WC gives tetragonal WO3 in P4/ncc a formation energy of -2.24 eV per atom. When WO3 (P21/c) is measured, the formation enthalpy is -842.9 kJ/mol.
optB88-vdW predicts that trigonal ordered ReS1.25Se0.75 in P3m1 (remark: doubtful: it includes the strain energy of another functional's geometry) has a formation energy of -0.30 eV per atom.
rev-vdW-DF2 gives monoclinic ordered W0.25Mo0.75S0.75Te1.25 in Pm a formation energy of -0.47 eV per atom.
DFT-LDA predicts that NbWS2Se2 in P3m1 has a formation energy of -0.95 eV per atom.
DFT (PBE) predicts that trigonal ordered PdTeSe0.5S0.5 in P3m1 (P3m1 chemical order, 25% hetero-pairs) (remark: doubtful: it includes the strain energy of another functional's geometry) has a formation energy of -0.20 eV per atom.
SevenNet-l3i5 (machine-learned potential) predicts that tetragonal PbSn4S5 in I4/mmm has a formation energy of -0.43 eV per atom.
optB88-vdW predicts that trigonal Al2B4N5As in P3m1 (remark: doubtful: it includes the strain energy of another functional's geometry) has a formation energy of -0.86 eV per atom.
DFT (PBE) gives orthorhombic Mn2PtPd in Pmmm a formation energy of -0.36 eV per atom.